First-principles data

| Crystal | Symmetry | System | observed | Functional | Remark | Result |
|---|---|---|---|---|---|---|
| Ag4In5 | C2/m, monoclinic | (100) face, 5.0 Å film | - | v2-sregTM | - | calculated electronic band gap 0.00 eV |
| Cs2Hg3I8 | Cm | neutral Cs vacancy, 26-atom cell | - | r2SCAN | - | average displacement of first-nearest-neighbor atoms away from the defect site 0.043 Å; largest displacement of a host atom 0.274 Å |
| AgCu2O4 | C2/c, monoclinic | zinc substitutional on copper, 1 in 8 | - | PBEsol | - | N(E) within ~0.4 eV of E_F 0.400 states/eV per atom |
| CeRh2Sn2 | P4/nmm, tetragonal | (100) face, 4.4 Å film | - | r2SCAN | doubtful | WF 3.91 eV |
| Hf3ScGe4Sb4 | I4mm | - | - | PET-OMAD-S (machine-learned potential) | - | formation energy -0.57 eV atom⁻¹ |
| Mo14NbTi | Cmmm, orthorhombic | neutral molybdenum vacancy defect (site 6 of 6), 32-atom cell, from the pure elements | - | optB88-vdW | doubtful: it includes the strain energy of another functional's geometry | E_f 2.99 eV |
| NbPtS4 | P2/m | - | - | HSE06+D3(BJ) | doubtful: the cell and its end members may not have kept one structure | formation energy referenced to the P-3m1 phases of PtS2 and NbS2 173.7 meV per atom |
| AuIr2Ta2 | P4/mbm, tetragonal | titanium substitutional on tantalum, 12.5% Ti | - | PBEsol | - | N(E) within ~0.4 eV of E_F 0.601 states/eV per atom |
| half-Heusler BiPdYb | - | (110) face, 11.7 Å film | - | r2SCAN | doubtful | N(E) within ~0.2 eV of E_F 5.702 states/eV per atom |
| pilsenite (Bi4Te3) | - | - | a = 4.451, c = 41.888 Å (rhombohedral natural superlattice of Bi2Te3 quintuple layers and Bi bilayers, hexagonal setting, quoted crystal structure determination) | r2SCAN | - | length of lattice vector a 4.469 Å; c 43.64 Å |
| AsBa2MgSb | Cmc2_1, orthorhombic | (100) face, 4.7 Å film | - | HISS+SOC | doubtful: it includes the strain energy of another functional's geometry | γ_surf 0.52 J/m2 |
| rock-salt neptunium monosulfide | - | - | - | LDA+U | - | net magnetic moment μ 2.15 μB/atom |
| NiPtRu2 | R3m, rhombohedral | (11-20) face, 8.0 Å film | - | PBEsol | - | γ_surf 2.79 J/m2 |
| CuK2NbSe4 | Fddd, orthorhombic | (010) face, 16.7 Å film | - | HSE06 | - | γ_surf 0.20 J/m2 |
| BaMgO2 | P3_121, trigonal | - | - | HSE06 | - | length of lattice vector a 5.894 Å; c 6.740 Å; theoretical density 4.757 g/cc; average nearest-neighbour interatomic distance 2.129 Å; average nearest-neighbor distance around Ba (CN = 4) 2.690 Å |
| Cu2Ge2Pr | I4/mmm, tetragonal | (100) face, 4.1 Å film | - | PBEsol+U | - | calculated electronic band gap 0.00 eV |
| Cu5NiPt2 | P-4m2, tetragonal | manganese substitutional on copper (site 3 of 6), 10% Mn | - | HSE12s | - | N(E) within ~0.4 eV of E_F 0.222 states/eV per atom; spin polarization near the Fermi level -9.67 %; total spin moment per cell 6.899 μ_B; maximum local spin moment 4.518 μ_B |
| SiC (carborundum) | P3m1, trigonal | tungsten substitutional on silicon (site 1 of 5), 1 in 20 | - | r2SCAN | - | total spin moment per cell 1.938 μ_B; maximum local spin moment 1.302 μ_B |
| InGaZnO4 (indium gallium zinc oxide) | R3m, rhombohedral | neutral nitrogen in an interstitial position, 28-atom cell, from the pure elements | - | vdW-DF-C09 | doubtful: it includes the strain energy of another functional's geometry | E_f 4.42 eV |
| Al6As2NP3 | Pm, monoclinic | - | - | r2SCAN | - | mean nearest-neighbor distance d_NN(Al) 2.172 Å |
| Li2Ba2SbBi | P-6m2 | Se substituting for Bi, 1 in 4 | - | r2SCAN | - | length of lattice vector a 4.912 Å; c 9.194 Å; average distance from the dopant site to its 3 nearest neighbors 2.729 Å; volume change per atom -2.584 % |
| AlCo2CuPt4 | Cm, monoclinic | (010) face, 4.1 Å film | - | PBEsol | - | γ_surf 2.22 J/m2 |
| Al3AsSb2 | I-4m2, tetragonal | (100) face, 6.4 Å film | - | HSE06 | - | electron affinity 4.82 eV |
| BaIrO3 (barium iridium trioxide) | P6_3mc, hexagonal | - | BaIrO3 (Pm-3m): volume = 13.79 Å³/atom (diffraction) | BEEF-vdW | - | volume 15.6 Å^3/atom |
| CoV11 | Immm, orthorhombic | (001) face, 12.3 Å film | - | HSE06 | - | calculated electronic band gap 0.00 eV |
| Co4Rh3 | R-3m, rhombohedral | - | - | GAM | - | net magnetic moment μ 1.39 μB/atom |
| SeTeZr | P6_3mc, hexagonal | two-dimensional (2D) nanosheet, 2 layers | - | LDA | - | N(E) within ~0.2 eV of E_F 0.243 states/eV per atom |
| Al6Ge5 | R-3c, rhombohedral | bismuth substitutional on aluminum, 1 in 24 | - | LDA | doubtful: it includes the strain energy of another functional's geometry | substitution energy E_sub 1.44 eV |
| CdLiRbS2 | C2/m, monoclinic | neutral sulfur vacancy defect (5-fold site), 30-atom cell, from the pure elements | - | TM | doubtful: it includes the strain energy of another functional's geometry | E_f 3.08 eV |
| CoFe3Ni | - | (11-20)-oriented slab, about 7 Å thick, with Ru for the outermost Fe | - | PBEsol | doubtful | calculated electronic band gap 0.00 eV |
| VW2B2 | P4/mbm | Ti substituting for V, 1 in 6 | - | HSE06 | - | N(E) within ~0.4 eV of E_F 0.318 states/eV per atom |
| Hf2Se8TiZr | P2, monoclinic | - | - | rev-vdW-DF2 | - | volume 24.1 Å^3/atom |